First-principles data

formula  symmetry  system  theory  remark  result  measured
WMo2VS8  Imm2, no. 44  -3.6% equibiaxial strain in (010), other strain components zero  r²SCAN+D3(BJ)  -  density of states within about 0.4 eV of the Fermi level 0.236 states/eV per atom; energy relative to the unstrained cell 44.58 meV/atom; mean in-plane stress, positive in tension -12.02 GPa  -
Pb2ZrSnO6  P4/mmm, no. 123  -  DFT-PBEsol  -  formation energy -2.00 eV/atom  -
In2CrF4  I4/mmm, no. 139  -  DFT-PBEsol  -  formation energy -1.81 eV/atom  -
ordered Sn0.25Si1.75C  P3m1, no. 156  -  rev-vdW-DF2  -  density of states within about 0.4 eV of the Fermi level 0.212 states/eV per atom  -
ordered Nb0.5Ta0.5Co  P4/mmm, no. 123  -  r²SCAN+rVV10  doubtful  density of states within about 0.2 eV of the Fermi level 0.348 states/eV per atom; spin polarisation near the Fermi level 29.69 %  -
B20-type RhGe  -  -  PET-OMat-S (machine-learned potential)  -  volume 14.9 Å³/atom  RhGe (Pnma): volume = 15.01 Å³/atom (diffraction)
CsCl-type LiHg  Pm-3m  -  MS2  -  density of states within about 0.2 eV of the Fermi level 0.307 states/eV per atom; mean Fermi velocity 11.93 10⁵ m/s  -
Cu3As  P63/mmc, no. 194  -  AM05  doubtful  density of states within about 0.2 eV of the Fermi level 0.132 states/eV per atom  -
ordered Sn0.5Ge0.5O  P4/nmm, no. 129  +3% [110] uniaxial strain, lateral dimensions fixed  rev-vdW-DF2  -  theoretical band gap 1.09 eV  -
rock-salt InN  Fm-3m, no. 225  -  revTPSS  doubtful  density of states within about 0.2 eV of the Fermi level 0.013 states/eV per atom  -
zircon-type ScPO4  -  +1% equibiaxial strain in (001), other strain components zero  rSCAN  -  hole mass (harmonic mean over directions) 2.464 m_e  -
KNaTiO3  C2/c, no. 15  uniaxial strain ∥ [010]: +3%  DFT-PBEsol  -  volume 14.5 Å³/atom  -
Ga2ScAlO6  P1, no. 1  +1.5% equibiaxial strain in (100), other strain components zero  DFT (r2SCAN)  -  hole mass (harmonic mean over directions) 3.549 m_e; energy relative to the unstrained cell 5.611 meV/atom; mean in-plane stress, positive in tension 5.403 GPa  -
ordered Ta0.5Nb0.5S4  P422, no. 89  -  DFT-PBE  -  volume 19.0 Å³/atom  -
Ag2TaNbO6  R3  -  MACE-MPA-0 (machine-learned potential)  -  lowest optical phonon at the zone centre (negative if imaginary) 64.64 cm⁻¹  -
CuPt-ordered In0.5Ga0.5P  R3m, no. 160  (0001) in-plane biaxial strain of -1%  DFT-PBE  -  lowest optical phonon at the zone centre (negative if imaginary) 64.07 cm⁻¹  -
ReMoO5  Cc, no. 9  at a pressure of 8 GPa  DFT-PBE  doubtful: the average over energy may be far from the value at the Fermi level itself, and can even change the other way  density of states within about 0.4 eV of the Fermi level 0.379 states/eV per atom  -
hexagonal CdSe  -  (0001) in-plane biaxial strain of -1.6%  PET-MAD-S 1.6 (machine-learned potential)  -  energy relative to the unstrained cell 3.653 meV/atom; mean in-plane stress, positive in tension -1.280 GPa  -
GeGaSbTe4  -  2D sheet  hybrid DFT (HSE06)  -  theoretical smallest direct gap 0.848 eV  -
Cd2SiMoO7  Cm  -  DFT-PBEsol  without LO-TO splitting  highest zone-center phonon frequency 943 cm-1  -
MgFBr  P63/mmc  +1.2% uniaxial strain along [1-100]  CHGNet 0.3.0 (machine-learned potential)  -  volume 23.2 Å³/atom  -
LiAsSe2  C2/m, no. 12  -  DFT (r2SCAN)  -  hole mass (harmonic mean over directions) 0.353 m_e; energy relative to the Cc structure 18.36 meV/atom  -
PtCd2Zn  P4/mmm, no. 123  uniaxial strain ∥ [001]: +1%  optB88-vdW  doubtful  energy relative to the unstrained cell 0.706 meV/atom  -
Cd3ZnS3Se  R3m  -  PET-OMAD-S (machine-learned potential)  -  elastic constant C44 17.27 GPa; Poisson's ratio (Hill average) 0.353; longitudinal speed of sound in a polycrystal 4.182 km/s; transverse speed of sound in a polycrystal 1.993 km/s; elastic Debye temperature 231.3 K  -
Cs2PtC2  P-3m1, no. 164  -  PW91  -  theoretical smallest direct gap 1.352 eV  -
Pb2HfTiO6  P4/mmm, no. 123  at a pressure of 6 GPa  DFT-PBEsol  doubtful  mean electron effective mass 0.71 m_e  -
HfTa3O8  P4/mmm, no. 123  -  DFT-PBE  without LO-TO splitting  highest zone-center phonon frequency 634 cm-1  -
MgCdB4C4  P2/m  -  DFT-PBE  -  hole mass (harmonic mean over directions) 0.902 m_e  -
Y2Sc2GaN5  R3m, no. 160  -  DFT-PBEsol  -  theoretical band gap 0.30 eV  -
MgCNi3  Pm-3m  -  DFT-PBE  -  volume 11.1 Å³/atom  -
PbSnO2S  P4/mmm, no. 123  at a pressure of 3 GPa  DFT-PBEsol  -  volume 16.3 Å³/atom  -
CoNi4Cu5  P-6m2, no. 187  (0001) in-plane biaxial strain of -2.25%  DFT-PBE  doubtful  density of states within about 0.2 eV of the Fermi level 1.075 states/eV per atom; energy relative to the unstrained cell 14.39 meV/atom; mean in-plane stress, positive in tension -9.669 GPa  -